LiNi6AsP3 in P-6m2 by GGA-PBE → largest spin moment on one atom 0.000 μB
Fe3Co2Mn in P-3m1, +1.5% biaxial strain in the (0001) plane, other dimensions held by MEAM (force field) → energy relative to the unstrained cell 7.392 meV/atom, mean in-plane stress, positive in tension 6.495 GPa
Ge₇Si in Cmm2, orthorhombic by r²SCAN → longest distance from Ge to its first shell of neighbours 2.471 Å
Ca3CoCrO6 in R-3c by PBE+U → net magnetic moment 0.09 μB per atom
La in Fm-3m, at 8 GPa by WC → bulk modulus 56 GPa [lab value: La (P63/mmc) at ambient pressure: bulk modulus = 28 GPa (293 K, adiabatic)]
HfTiC₂ in C2/m, monoclinic, +3.6% biaxial strain in the (100) plane, other dimensions held by GGA-PBEsol → calculated band gap 0.00 eV
K₂Zn₃P₂Br₂ in Ima2, orthorhombic, +1.5% shear strain between [001] and [100] by HSE06@PBE → calculated smallest direct gap 3.051 eV
NiCu₂ in Fm3̄m, cubic by HSE → calculated band gap 0.00 eV
CdMnCl4, sheet, +2.4% biaxial strain in its plane by r²SCAN → largest spin moment on one atom 4.533 μB
BiSbTe₃ in Pmc2₁, orthorhombic, +1.6% biaxial strain in the (001) plane, other dimensions held by HSE06@PBE → calculated band gap 0.78 eV
HfTi5N6 in C2/m, -1.6% uniaxial strain along [100] by GGA-PBEsol → density of states within about 0.4 eV of the Fermi level 0.392 states/eV per atom, energy relative to the unstrained cell 3.753 meV/atom, uniaxial stress, positive in tension -7.695 GPa
IrPd2NiSi4 in Pm by GGA-PBEsol → density of states within about 0.4 eV of the Fermi level 0.269 states/eV per atom
K₄Li₂AsP in Amm2, orthorhombic, -3% biaxial strain in the (001) plane by GGA-PBE → volume 28.6 Å³ per atom
Hf₂NbO₆ in P3̄m1, trigonal, -1.2% uniaxial strain along [0001] by GGA-PBE (remark: doubtful: the average over energy may be far from the value at the Fermi level itself, and can even change the other way) → density of states within about 0.2 eV of the Fermi level 0.714 states/eV per atom
CdZn₄S₅ in R3m, rhombohedral, +2% uniaxial strain along [0001], other dimensions held by GGA-PBEsol → mean distance to the nearest neighbour 2.358 Å, shortest distance from Zn to its first shell of neighbours 2.336 Å, longest distance from Zn to its first shell of neighbours 2.355 Å
rock-salt VN in Fm3̄m, cubic by GGA-PBE → volume 8.7 Å³ per atom [lab value: volume = 8.79 Å³/atom (diffraction)]
In₂Ga₃Sb₅ in Imm2, orthorhombic, -2.4% uniaxial strain along [100] by r²SCAN → longest distance from Ga to its first shell of neighbours 2.672 Å, mean transverse strain 0.595 %
ZnMnTe2 in Pmmm, +2.25% biaxial strain in the (010) plane by GGA-PBEsol → volume 23.0 Å³ per atom
W₄SSe₇ in Pm, monoclinic by PBE+D3(BJ) → hole mass (harmonic mean over directions) 0.810 m_e
SmPd₂Ga₂ in I4/mmm, tetragonal, +2% biaxial strain in the (110) plane by LDA → net magnetic moment 1.19 μB per atom
Pd₃GaBiS₂ in R3̄m, rhombohedral, -1.5% biaxial strain in the (10-10) plane by SevenNet-l3i5 (machine-learned potential) → volume 18.9 Å³ per atom
beta-quartz SiO₂, -0.75% biaxial strain in the (10-10) plane by GGA-PBE → calculated band gap 5.55 eV [lab value: unstrained SiO2 (phase not stated): band gap = 9.0 eV (indirect)]
Zn₂GeS₃ in P3m1, trigonal by HSE06@PBE (remark: doubtful: the step to a band edge, which was taken from another method's bands, may not hold here) → calculated band gap 1.92 eV
InAlGa₂As₂Bi₂ in Pm, monoclinic, on the lattice of InAlGa2As2Sb2 by PBE+D3(BJ)+SOC → calculated band gap 0.00 eV
Zn₄Se₃Te in Pmm2, orthorhombic by GGA-PBEsol → formation energy -0.58 eV per atom
B2 NiAl in Pm3̄m, cubic, at 10 GPa by r²SCAN → density of states within about 0.2 eV of the Fermi level 0.381 states/eV per atom, mean Fermi velocity 7.760 10⁵ m/s, melting point 2443 K [lab value: NiAl (B2, Pm-3m) at ambient pressure: melting point = 1682 °C (DTA)]
HgCdSe₂ in P3m1, trigonal, +3% shear strain between [1-100] and [0001] by PET-OMAD-S+D3(BJ) (machine-learned potential) → energy relative to the unstrained cell 0.804 meV/atom, shear stress 0.317 GPa
LiNO3 in R-3c by LDA → volume 8.8 Å³ per atom
Mg₂Ni in I4/mcm, tetragonal by LDA → density 3.692 g/cm³, mean distance to the nearest neighbour 2.594 Å, lattice constant a 6.093 Å, lattice constant c 5.201 Å, shortest distance from Ni to another atom 2.594 Å [lab value: Mg2Ni (Mg2Ni type, P6222): density = 3.46 g/cm³]
AgInS₂ in R3̄m, rhombohedral by MACE-MPA-0 (machine-learned potential) → volume 20.5 Å³ per atom [lab value: volume = 19.76 Å³/atom (diffraction)]
Y2Sc3In2N7 in R3m, -0.5% biaxial strain in the (0001) plane by PET-OMat-S+D3(BJ) (machine-learned potential) → volume 12.4 Å³ per atom
MgSnZn₂O₄ in Cm, monoclinic, +3% uniaxial strain along [001] by LDA → volume 12.1 Å³ per atom